RhCuAl4 (space group P4/mmm), at 3 GPa by PBEsol → unit cell dimension a 4.197 Å, c-axis length 5.426 Å, density 4.767 g/cm³, ⟨dNN⟩ 2.498 Å, shortest Al–neighbor distance in the first coordination shell 2.497 Å, longest Al–neighbour distance in the first coordination sphere 2.968 Å
wurtzite lithium fluoride (space group P63mc, #186), under biaxial strain of -1% in the (11-20) plane by CHGNet 0.3.0 (machine-learned potential) → V/N 10.5 Å³/atom; vs measured: unstrained LiF (Fm-3m): volume 8.17 Å³/atom (diffraction)
rhombohedral ordered InTe0.5Se0.5 (space group R3m, #160), at p = 8 GPa by PBE+D3(BJ) → calculated minimum direct band gap 0.687 eV
Ba2FeAl2O6 (space group C2/m) by PBE+U → formation enthalpy -2.74 eV/atom
cubic Hf3Sn (space group Fm-3m, #225) by r2SCAN → V/N 21.3 Å³/atom
WP2 (space group C2/m), +2.4% uniaxial strain along [001] by PBEsol → near-Fermi-level density of states (DOS, window half-width ≈ 0.2 eV) 0.258 states/eV per atom
LiC (space group Immm), -2.25% biaxial strain in the (100) plane, other dimensions held by LDA (remark: doubtful) → hole conductivity effective mass (directional harmonic mean) 1.718 mₑ
tetragonal BaO6PbSn2 (space group P4/mmm, #123), uniaxially strained by -0.5% along [100] by PBEsol → V/N 13.8 Å³/atom
trigonal ordered MoS0.5Se1.5 (space group P3m1, #156), uniaxially strained by +3.6% along [0001] by PET-OMAD-S+D3(BJ) (machine-learned potential) → V/N 18.6 Å³/atom
TiW (space group Cmmm), +3.6% uniaxial strain along [001] by LDA → near-Fermi-level density of states (DOS, window half-width ≈ 0.2 eV) 1.400 states/eV per atom, average vF 4.067 10⁵ m/s, strain-induced change in total energy 10.18 meV per atom, uniaxial stress (+ tensile, − compressive) 6.426 GPa
NbMo (space group R-3m) by PBEsol → formation enthalpy 0.27 eV/atom
tetragonal N2Rb (space group I4/mmm, #139) by r2SCAN → V/N 21.4 Å³/atom
Li2AuCuCd4 (space group R3m) by PBEsol → formation enthalpy -0.19 eV/atom
tetragonal ordered Hf0.25Zr0.75N (space group P4/mmm, #123) by PBE → formation enthalpy -1.76 eV/atom
tetragonal FeLiP (space group P4/nmm, #129), uniaxially strained by -3% along [001] by r2SCAN → mean transverse strain ε_trans 0.581 %
rhombohedral CGeMoSn (space group R3m, #160) by MACE-MPA-0 (machine-learned potential) (remark: doubtful: it includes the strain energy of another functional's geometry) → formation enthalpy 0.44 eV/atom
LaNi2B2C (space group I4/mmm) by RPBE (remark: doubtful) → near-Fermi-level density of states (DOS, window half-width ≈ 0.2 eV) 0.371 states/eV per atom
trigonal ordered Si0.5Sn0.5 (space group P3m1, #156), (0001) biaxial strain, ε∥ = -1.5%, ε⊥ = 0 by LDA → hole conductivity effective mass (directional harmonic mean) 0.160 mₑ, strain-induced change in total energy 6.418 meV per atom, average of the two in-plane principal stresses (tension taken as positive) -2.748 GPa
In2GaAlP4 (space group R3m) by PBEsol → calculated minimum direct band gap 0.810 eV
B1 lanthanum bismuthide, lattice parameters set to LaSb values by LDA+SOC → near-Fermi-level density of states (DOS, window half-width ≈ 0.2 eV) 0.218 states/eV per atom, average vF 4.097 10⁵ m/s
monoclinic BaCClNS (space group P21/m, #11), uniaxially strained by -1.5% along [010] by PBE → V/N 24.2 Å³/atom; vs measured: unstrained BaCClNS (P21/m): volume 23.32 Å³/atom (diffraction)
GeSb2SeTe3, 2D sheet, -0.5% equibiaxial in-plane strain by HSE06@PBE → calculated energy gap 0.68 eV
L12 GeNi3 (space group Pm-3m, #221), at p = 6 GPa by AM05 (remark: doubtful) → near-Fermi-level density of states (DOS, window half-width ≈ 0.2 eV) 0.474 states/eV per atom
tetragonal ordered Sr0.5Ca0.5ZrO3 (space group P4/mmm, #123) by PBEsol → effective mass of electrons 0.49 mₑ